| formula | space group | system | theory | remark | result | experiment |
|---|---|---|---|---|---|---|
| Ta-Ir-Ga compound TaIr3Ga2 | P4/mmm | P = 5 GPa | mBEEF | - | atomic volume 13.8 Å^3/atom | - |
| copper iron zirconium sulfide (Cu6Fe2ZrS8) | P-4m2 | - | r2SCAN | not the ground state | atomic volume 18.0 Å^3/atom | - |
| C7H6P2 | P2_1 | - | MS0 | - | electron band mass 2.68 m0 | - |
| zirconium titanium tin germanide (Zr3Ti3Sn2Ge) | P-62m | - | r2SCAN | - | atomic volume 20.0 Å^3/atom | - |
| lead cadmium selenide (PbCdSe2) | Pmmn | same cell size and shape as PbZnSe2 | r²SCAN+rVV10 | - | bulk modulus 45 GPa | - |
| hafnium zirconium titanium sulfide (HfZrTiS6) | Cm | - | r²SCAN+D3(BJ) | doubtful | electron band mass 0.77 m0 | - |
| La2CoPtC | P4/mmm | - | MACE-MPA-0 (machine-learned potential) | - | bulk modulus 103 GPa | - |
| zirconium titanium tantalum nitride (ZrTiTa2N4) | Pmm2 | biaxially strained by -1% in the (001) plane | r2SCAN | - | lattice constant a 2.976 angstrom; lattice parameter b 5.407 angstrom; unit-cell parameter c 5.263 angstrom; crystal density 10.92 g/cm³; average nearest-neighbor distance ⟨d_NN⟩ 2.174 angstrom; distance from titanium to the closest atom in its first coordination shell 2.175 angstrom | - |
| Rh4La2Si4ON | P4/mmm | - | PBEsol | - | atomic volume 15.7 Å^3/atom | - |
| Cu-Sn compound Cu6Sn5 | C2/c | - | PBEsol | - | atomic volume 17.4 Å^3/atom | volume = 17.78 Å³/atom (diffraction) |
| Al-Fe-Ir-Rh compound Al4Fe2IrRh | P4/mmm | same cell size and shape as Ti4Fe2IrRh | r2SCAN | - | magnetic moment per atom 0.17 μB/atom | - |
| Nb4Ta3C2N5 | R3m | P = 4 GPa | r2SCAN | - | (V − V_0)/V_0 -1.241 % | - |
| AgLi3Sr4Te4F4 | I-42m | -2% axial strain in the [110] direction | r2SCAN | - | atomic volume 22.1 Å^3/atom | - |
| TaPt5 | P-62m | on the lattice of TaAu5 | vdW-DF-cx | - | density of states within about 0.2 eV of the Fermi energy 0.916 states/eV per atom | - |
| Li3Dy3Si2Ge | P-62m | - | PBEsol | - | atomic volume 19.6 Å^3/atom | - |
| SiGe | P-6m2 | - | optB88-vdW | - | c33 173.6 GPa; c44 43.38 GPa; Poisson's ratio (Hill) 0.193; H_V (empirical estimate) 8.237 GPa; polycrystalline longitudinal elastic wave velocity v_l 6.165 km s⁻¹; polycrystalline shear wave velocity 3.803 km s⁻¹ | - |